DFT results

GGA-PBEsol gives beta-NiZn (Pm-3m) a DOS near E_F (about ±0.2 eV) of 0.571 states/eV per atom, a Fermi velocity averaged over the Fermi surface of 4.519 10⁵ m/s, an elastic stiffness constant C11 of 166.1 GPa, an elastic stiffness constant C12 of 179.9 GPa and an elastic stiffness constant C44 of 124.8 GPa.

WC predicts that brownmillerite barium indate ([100] axis strained uniaxially by +1%) has an electron effective mass m* of 0.24 mₑ.

rev-vdW-DF2 predicts that monoclinic Ni7 Pt1 Si8 (Cm, monoclinic) (external pressure of 5 GPa) has a calculated band gap E_g of 0.00 eV.

WC gives rhombohedral N2 Ti1 Zr1 (R3̄m, rhombohedral) (external pressure of 10 GPa) a calculated band gap E_g of 0.00 eV.

rev-vdW-DF2 gives rock-salt ZrN (Fm-3m) a DOS near E_F (about ±0.2 eV) of 0.332 states/eV per atom and a Fermi velocity averaged over the Fermi surface of 10.26 10⁵ m/s.

LDA gives CuO (P42/mmc) a formation energy per atom of -0.77 eV atom⁻¹. Measurements on CuO (monoclinic, C2/c) find a formation enthalpy of -155.2 kJ/mol (298 K).

GW (G0W0@PBE) predicts that Li2P3 (C2/m) has a calculated band gap E_g of 1.43 eV.

RPBE gives HfTiVN3 (C2/m) a total magnetic moment per atom of 0.18 μ_B/atom.

GGA-PBE predicts that a sheet of Ca2FeO3Cl (-1% biaxial strain in its plane) has an avg. NN distance r_NN of 2.186 Å, a thickness t measured between outermost atomic centres of 12.01 Å, a minimum first-shell coordination distance d_min of Fe of 1.912 Å and a longest center-to-vertex distance in the Fe coordination polyhedron of 1.940 Å.

GGA-PBE gives Al12As9SbP2 (Pm) (+1.2% biaxial strain in the (010) plane) a calculated band gap E_g of 1.21 eV.

r²SCAN gives tetragonal Hf1 N2 Nb1 (P4/mmm, tetragonal) (remark: doubtful) a Fermi velocity averaged over the Fermi surface of 8.186 10⁵ m/s.

GGA-PBEsol gives ceria (cerium(IV) oxide) ((111) biaxial strain, ε = +0.5%) a mean atomic volume of 13.2 Å^3/atom. Experimentally, unstrained CeO2 (Fm-3m) has a volume of 13.18 Å³/atom (298 K, diffraction).

PET-OMat-S (machine-learned potential) predicts that tetragonal Al1 Ba2 Nb1 Se6 (P4/mmm, tetragonal) has a mean atomic volume of 27.0 Å^3/atom.

GGA-PBEsol gives monoclinic Co1 Ge2 Ni3 Si2 (Pm, monoclinic) ((001) biaxial strain, ε = -1.2%) an E_strained − E_unstrained of 3.306 meV atom⁻¹ and a ⟨σ_∥⟩ (tension positive) of -3.576 GPa.

GGA-PBE predicts that tetragonal Bi1 Ca2 O6 Ta1 (I4/m, tetragonal) (keeping the Pb₂BiTaO₆ lattice) has a hole effective mass m_h* harmonically averaged over directions of 0.498 mₑ.

GGA-PBEsol gives rhombohedral Ga2 In1 O6 Sc1 (R3, rhombohedral) a G_Hill of 75.30 GPa, a Young's modulus E in the Hill approximation of 198.4 GPa, an elastic stiffness constant C11 of 325.1 GPa, an elastic stiffness constant C12 of 165.6 GPa and an elastic stiffness constant C13 of 110.7 GPa.

PET-MAD-S 1.6 (machine-learned potential) gives orthorhombic C2 Ge1 Sn3 (Cmc2₁, orthorhombic) a bulk modulus K of 93 GPa.

LDA gives BN (P-6m2) (+1% uniaxial strain along [11-20], other dimensions held) a calculated band gap E_g of 4.15 eV. In the lab, unstrained BN (P-6m2) shows an optical gap of 6.04 eV (deep-UV cryogenic micro-photoluminescence of the exciton).

vdW-DF-C09 gives orthorhombic B2 N1 P1 (Pmm2, orthorhombic) a mean atomic volume of 11.7 Å^3/atom.

r²SCAN gives TaW5N6 (Pm) (+1.6% biaxial strain in the (001) plane) a DOS near E_F (about ±0.4 eV) of 0.450 states/eV per atom, an E_strained − E_unstrained of 9.199 meV atom⁻¹ and a ⟨σ_∥⟩ (tension positive) of 8.859 GPa.

r²SCAN predicts that Heusler FeCo2Ge (Fm-3m) (remark: doubtful) has a DOS near E_F (about ±0.2 eV) of 0.155 states/eV per atom and a spin polarization around the Fermi energy of 98.56 %.

LAK predicts that HfSi3C4 (P3m1) (remark: doubtful) has an electron effective mass m* of 0.85 mₑ.

WC gives trigonal Ag1 F2 H1 Li2 (P3̄m1, trigonal) ((0001) biaxial strain, ε = -3%) an E_strained − E_unstrained of 7.439 meV atom⁻¹ and a ⟨σ_∥⟩ (tension positive) of -4.180 GPa.

PET-OMat-S (machine-learned potential) predicts that delta-Pd2Al3 (P-3m1) (-1.5% biaxial strain in the (11-20) plane) has an E_strained − E_unstrained of 5.663 meV atom⁻¹ and a ⟨σ_∥⟩ (tension positive) of -3.803 GPa.